MgTi2O5 (Cmcm): calculated and measured properties

Volume
- calculated, PET-OMat-S (machine-learned potential): 13.53 Å³/atom
- calculated, HSE06: 13.11 Å³/atom
- calculated, PBEsol: 13.08 Å³/atom
- calculated, PET-OMAD-S (machine-learned potential): 13.01 Å³/atom
- calculated, r²SCAN: 13.1 Å³/atom
- calculated, r2SCAN+rVV10: 12.97 Å³/atom
- measured: 11.37 Å³/atom (diffraction)

Young's modulus
- calculated, r²SCAN: 104 GPa
- measured: 250 GPa (298 K)
- measured: 241 GPa (polycrystal)

Static dielectric constant
- calculated, PBEsol: 10.51
- measured: 16 (pseudobrookite type, ceramic, 293 K, at 1 MHz)

Bulk modulus
- calculated, r²SCAN: 102 GPa
- measured: 158 GPa (karrooite (pseudobrookite type), disordered cations, K' fixed at 4, high-pressure X-ray diffraction)
- measured: 165 GPa (karrooite, pseudobrookite type, ordered cations, isothermal, K' fixed at 4, high-pressure X-ray diffraction)
- measured: 167 GPa (single crystal, high-pressure single-crystal X-ray diffraction to 8 GPa)

Band gap
- calculated, HSE06: 4.53 eV
- calculated, LDA: 2.63 eV
- calculated, r²SCAN: 3.20 eV
- calculated, GLLB-SC: 4.94 eV
- calculated, AM05: 2.69 eV
- calculated, PBEsol: 2.72 eV
- calculated, vdW-DF3-opt2: 2.77 eV
- calculated, r2SCAN+rVV10: 3.17 eV
- calculated, PBEsol+DMFT: 3.94 eV
- calculated, B3LYP: 4.79 eV
- measured: 3.4 eV (pseudobrookite)

Formation energy
- calculated, r²SCAN: -3.169 eV/atom
- measured: -2509 kJ/mol, or -3.251 eV/atom (formation enthalpy, 298 K, NIST-JANAF thermochemical tables)
- measured: -2509.3 kJ/mol, or -3.251 eV/atom (formation enthalpy, 298 K, solution calorimetry)
- measured: -2508 kJ/mol, or -3.249 eV/atom (formation enthalpy, powder, 298 K, quoted from thermochemical tables)
- measured: -2508.1 kJ/mol, or -3.2493 eV/atom (formation enthalpy, 298 K)

Density
- calculated, r²SCAN: 3.169 g/cm³
- measured: 3.66 g/cm³ (theoretical full density)
- measured: 3.58 g/cm³

Highest zone-center phonon (calculated without LO-TO splitting)
- calculated, PET-OMat-S (machine-learned potential): 965.8 cm⁻¹
- calculated, PBEsol: 974.2 cm⁻¹
- calculated, r²SCAN: 983 cm⁻¹
- measured: 784 cm⁻¹ (at room temperature, by Raman spectroscopy, on a powder)